formula & symmetry & system & experimental value & method & remark & result \\
\hline
SiO2 & P6222, No. 180 & - & SiO2 (P3121): formation enthalpy = -910.9 kJ/mol (298 K, Kubaschewski thermochemical tables) & PBE+D3(BJ) & doubtful: it includes the strain energy of another functional's geometry & formation energy -2.69 eV per atom \\
CuPt-ordered Ga0.5Al0.5As & - & (0001) plane strained biaxially by +3.6%, remaining dimensions unchanged & - & PBE & doubtful: the gap is so narrow that the bands may be crossed or inverted & calculated smallest direct gap 0.051 eV \\
Ta3VO10 & Pm & -1.5% biaxial strain in the (001) plane & - & r2SCAN & - & volume 13.2 Å³ per atom \\
fcc Au & - & - & shear modulus = 27.6 GPa (fcc, 293 K), Young's modulus = 80 GPa (fcc, 293 K), C11 = 186 GPa (fcc), C12 = 157 GPa (fcc, single crystal, 298 K) & PBEsol & - & density of states within about 0.2 eV of the Fermi level 0.285 states/eV per atom; mean Fermi velocity 13.35 10⁵ m/s; shear modulus (Hill average) 23.39 GPa; Young's modulus (Hill average) 67.18 GPa; elastic constant C11 192.0 GPa; elastic constant C12 165.9 GPa \\